Calculated properties

crystal & symmetry & system & functional & remark & result & measured \\
\hline
InCsTe$_3$ & #14 & - & rSCAN & doubtful: it includes the strain energy of another functional's geometry & ΔH$_f$ -0.7 eV/atom & - \\
VSe & #194 & - & PET-OMat-S (machine-learned potential) & not the ground state & atomic volume 18 Å³/atom & volume = 16.59 Å³/atom (diffraction) \\
ReSTe & #216 & - & SevenNet-0 (machine-learned potential) & - & ΔH$_f$ -0.4 eV/atom & - \\
ZnBeHgCdS$_4$ & #8 & - & DFT-PBE & - & atomic volume 22 Å³/atom & - \\
Hf$_5$Sc & #189 & - & DFT-PBE & - & calculated E$_{gap}$ 0.0 eV & - \\
2H delafossite AlAuO$_2$(10$\bar{1}$0) & - & 10.2-Å-thick slab & HSE06@PBE & - & E$_{vac}$ − E$_{CBM}$ 4.2 eV & - \\
SnPb$_4$S$_4$Se(100) & #107 & 4.3-Å-thick slab & DFT-PBE & - & surface energy per unit area 0.2 J/m² & - \\
MoTiN$_2$O$_2$ & #12 & - & DFT-PBEsol & without LO-TO splitting & highest phonon wavenumber at q = 0 (without LO–TO splitting) 968 1/cm & - \\
GaAl$_2$In$_3$P$_3$As$_3$(010) & #8 & 12.3-Å-thick slab & DFT-PBEsol & - & E$_{vac}$ − E$_{VBM}$ 5.2 eV & - \\
ordered Ge$_{0.5}$SiSn$_{0.5}$C(010) & #8 & 5.2-Å-thick slab & DFT-PBE & - & mean nearest-neighbor separation 1.994 Å; slab thickness d between the centres of the outermost atoms 4.620 Å; shortest interatomic distance 1.784 Å & - \\
GeSb2Se4 & R-3m & (11-20) surface, 5.8 Å film & DFT-r2SCAN & - & WF 5.3 eV & - \\
SnNiAg$_2$ & - & (100) film, around 9 Å in thickness, indices relative to the ordered structure's axes, outermost Ni exchanged for Cu & DFT-r2SCAN & - & WF 4.6 eV & - \\
HfTiO4 & C2/m & (100) surface, 12.1 Å film & DFT-PBEsol & - & E$_{vac}$ − E$_{CBM}$ 3.7 eV & - \\
reidite (ZrSiO4) & I41/a & (001) surface, 10.5 Å film & r2SCAN+rVV10 & - & calculated smallest valence-to-conduction band gap at the same k-point 4.669 eV & - \\
MnP-type IrSi & #62 & - & WC & doubtful: it includes the strain energy of another functional's geometry & ΔH$_f$ -0.7 eV/atom & formation enthalpy = -134 kJ/mol (298 K) \\
InSbSeTe$_2$ & #160 & sheet, 1L & HSE03 & - & calculated E$_{gap}$ 0.9 eV & - \\
TiLiO$_2$(001) & #141 & 4.2-Å-thick slab & DFT (LDA) & doubtful: it includes the strain energy of another functional's geometry & surface energy per unit area 1.2 J/m² & - \\
EuGe2-type CaSi$_2$(11$\bar{2}$0) & - & 3.9-Å-thick slab & PBE+D4 & doubtful: it includes the strain energy of another functional's geometry & surface energy per unit area 1.0 J/m² & - \\
Sn$_3$Ga$_2$In & #119 & - & DFT-PBEsol & doubtful: it includes the strain energy of another functional's geometry & formation energy referenced to the I$\bar{4}$m2 phases of GaSn and InSn 14.34 meV/atom & - \\
Hf2Ta2NbC5 & C2/m & S substituting for C (next to 1 Hf, 2 Nb and 3 Ta), 1 in 15 & DFT-PBEsol & - & substitution energy 0.5 eV & - \\
Cd2V2O7 & C2/m & (110) surface, 5.5 Å film & TPSS & doubtful: it includes the strain energy of another functional's geometry & surface energy per unit area 0.4 J/m² & - \\
W2MoSi6 & C2/m & (100) surface, 11.8 Å film & DFT-PBEsol & - & WF 4.5 eV & - \\
ordered CuTe$_2$Br$_{0.5}$Cl$_{0.5}$ & - & sheet & PBE+D3 & - & E$_{vac}$ − E$_{CBM}$ 4.2 eV & - \\
ordered Ba$_{0.5}$Sr$_{0.5}$Hf$_{0.5}$Ti$_{0.5}$O$_3$ & #216 & neutral strontium-on-hafnium antisite defect (Sr$_{\mathrm{Hf}}$), 40 atoms per supercell, pure elements as reference & vdW-DF-cx & doubtful: it includes the strain energy of another functional's geometry & defect formation enthalpy ΔH$_f$ 8.0 eV & - \\
Ag$_2$Y(100) & #139 & 9.1-Å-thick slab & PW91 & - & electronic DOS in a window of about ±0.2 eV centered on the Fermi energy 0.594 states/eV per atom & - \\
Cu$_2$Ru(001) & #139 & 11.6-Å-thick slab & DFT-PBE & - & electronic DOS in a window of about ±0.2 eV centered on the Fermi energy 0.953 states/eV per atom & - \\
WSTe & #160 & sheet, 3-layer stack & PBE+D3(BJ) & doubtful & WF 3.0 eV & - \\
NiPtO$_4$ & #12 & sheet, 2-layer stack & PBE+D3(BJ) & - & cleaving energy 0.4 J/m² & - \\
InCuTe$_2$(110) & #122 & 6.7-Å-thick slab & DFT-PBE & - & mean nearest-neighbor separation 2.611 Å; slab thickness d between the centres of the outermost atoms 4.793 Å; shortest interatomic distance 2.532 Å & - \\
TiZrC & #160 & - & DFT-PBEsol & - & a-axis length 3.185 Å; length of lattice vector c 15.09 Å; crystal density 5.678 g/cc; mean nearest-neighbor separation 2.167 Å; shortest interatomic distance 2.106 Å & - \\
Ti$_2$GeO$_6$ & #21 & - & MACE-MPA-0 (machine-learned potential) & doubtful: the cell and its end members may not have kept one structure & formation energy referenced to the P6222 phases of TiO$_2$ and GeO$_2$ -23.02 meV/atom & - \\
AgCo(11$\bar{2}$0) & #187 & 4.1-Å-thick slab & DFT (LDA) & - & electronic DOS in a window of about ±0.2 eV centered on the Fermi energy 1.211 states/eV per atom; spin polarization near the Fermi level -68.57 %; largest single-site spin moment (m$_{max}$) 1.911 Bohr magnetons & - \\